Simulation summary

crystal & space group & case & theory & remark & result & expt. \\
\hline
CaAu & Cmcm & - & r²SCAN & - & E_f -0.85 eV per atom & - \\
antifluorite rubidium selenide & Fm-3m, no. 225 & (110) facet & r²SCAN & - & surface formation energy 0.22 J m-2 & - \\
cubic Ti6PtGa & Pm-3, no. 200 & - & r²SCAN & the magnetic order is undecided & largest site-resolved magnetic moment 0.08 μB; μ_0M_s 0.06 T; modulus of the electron spin polarization P(EF) 2 %; energetic preference for ferromagnetism over the lowest-lying alternative ordering 0.0 meV per magnetic atom & - \\
cubic Sr4Bi3 & I-43d, no. 220 & - & r²SCAN & - & E_f -1.09 eV per atom & - \\
rhombohedral Pd4Al3Ge & R3, no. 146 & - & r²SCAN, Reuss's bound at 300 K & - & r2SCAN Reuss-averaged bulk modulus at room temperature 151.7 GPa & - \\
CaGeTe2 & R-3m & - & r²SCAN+rVV10 & the crystal is unstable & energy of decomposition releasing solid tellurium -0.27 eV per Te atom & - \\
euclase (BeAlSiO4(OH)) & - & - & r²SCAN+rVV10 & - & G 101 GPa; modulus of elasticity 250 GPa & - \\
chalcopyrite zinc germanium phosphide & I-42d, no. 122 & (213) facet & r²SCAN+rVV10 & - & surface formation energy 1.15 J m-2 & - \\
monoclinic SrBeF4 (strontium fluoroberyllate) & P2_1/c, no. 14 & - & r²SCAN+rVV10 & - & volume 12.1 A^3/atom & - \\
monoclinic SrTeO3 (strontium tellurite) & P2_1/c, no. 14 & (100) facet & r²SCAN & - & ionization potential (IP) 5.78 eV & - \\
triclinic Ni6O7 & P-1, no. 2 & - & r²SCAN & the magnetic order is undecided & total magnetic moment per atom 0.00 μB/atom & - \\
triclinic BaBS3 & P1, no. 1 & - & r²SCAN+rVV10 & - & G 13 GPa; modulus of elasticity 34 GPa & - \\
monoclinic PtIn & C2/m, no. 12 & - & r²SCAN & - & total magnetic moment per atom 0.00 μB/atom & - \\
orthorhombic TiMoAs2 & Pmc2_1, no. 26 & - & r²SCAN & - & total magnetic moment per atom 0.00 μB/atom & - \\
orthorhombic Mn2CoSn & Imm2, no. 44 & - & r²SCAN & - & density ρ 7.91 g/cm3; ΔE vs. competing phases 142 meV atom⁻¹; cohesive energy 3.64 eV per atom; DOS at EF 0.56 per eV per atom & - \\
VMnCoGa & P-43m & - & r²SCAN & - & total magnetic moment per atom 0.01 μB/atom & VMnCoGa (alloy, Fm-3m): saturation moment per atom = 0.0925 μB (5 K, magnetization) \\
rhombohedral Rb2Sr(SeO4)2 & R-3m, no. 166 & - & r²SCAN & - & theoretical bandgap energy 4.79 eV & - \\
tetragonal Mn6RhPt & P4/mmm, no. 123 & (112) facet & r²SCAN & - & surface formation energy 1.67 J m-2 & - \\
TeBr & C2/m & scheme: MBD, parts: chains & the tool for HSE06 with many-body dispersion & - & interchain Eb (HSE06, no vdW) -18 meV/Å & - \\
Sr2Zn3As2O2 & I4/mmm & - & AFQMC on cohesion (with the RPA's size correction) & - & cohesive energy from auxiliary-field quantum Monte Carlo 3.54 eV per atom; relative correlation contribution to the cohesive energy 43 % & - \\
monoclinic Rb2AsS3 & C2/m, no. 12 & - & r²SCAN+rVV10 & - & total magnetic moment per atom 0.00 μB/atom & - \\
monoclinic PbBiSe2Br & C2/m, no. 12 & - & HSE06 & - & E_f -0.60 eV per atom & - \\
orthorhombic CuTaS3 & Pnma, no. 62 & - & HSE06+D3 & - & theoretical bandgap energy 1.15 eV & optical gap = 1.0 eV (roughly, at an unstated temperature, by diffuse reflectance, on a powder) \\
MgGaF5 & C2/c & - & r²SCAN & - & total magnetic moment per atom 0.00 μB/atom & - \\